DFT results

At the LAK level, MgCu2-type ZrV2 (remark: doubtful) shows a density of states within about 0.4 eV of the Fermi level of 2.076 states/eV per atom.
According to GGA-PBE, WSiC2 in #186 has a formation energy of 0.29 eV/atom.
According to GGA-PBE, thortveitite (scandium disilicate) has a volume of 11.8 Å³/atom. Experiment gives Sc2Si2O7 (C2/m) a volume of 11.47 Å³/atom (diffraction).
According to PW91, a (11-20) slab of rhombohedral germanium telluride (6.3 Å thick) has a calculated smallest direct gap of 0.693 eV.
At the GGA-PBEsol level, a (10-10) slab of HfN (hafnium nitride) in #194 (5.4 Å thick) (remark: doubtful) shows a work function of 3.86 eV. As measured, HfN (Fm-3m) has a work function of 3.7 eV.
According to HSE06@PBE, substitutional S on the Cl site (S_Cl) in Rb2ClI in #123 (substituted fraction x = 1/8) has a calculated widest gap near the Fermi level of 2.893 eV, a calculated gap between filled and empty levels of 1.590 eV, a net spin moment of the cell of 1 μB and a largest spin moment on one atom of 0.392 μB.
At the GGA-PBEsol level, neutral Co on the Si site (Co_Si) (10-fold site) in CoNiSi4 in #166 (24-site supercell) shows a mean outward shift of the defect site's first shell of neighbours of -0.011 Å and a largest shift of a host atom of 0.042 Å.
According to GGA-PBE, a neutral vacancy on the In sublattice (V_In) in InGaAl2O6 in #146 (40-site supercell) has a calculated widest gap near the Fermi level of 2.721 eV and a calculated gap between filled and empty levels of 0.046 eV.